First-principles data

When B2 VRu (Pm-3m) is calculated with GGA-PBEsol, the volume is 13.1 Å³/atom. When it is measured, the volume is 13.50 Å³/atom (diffraction).
When K2Pb2Ge2O7 (P-3) is calculated with r²SCAN, the formation energy is -1.76 eV/atom.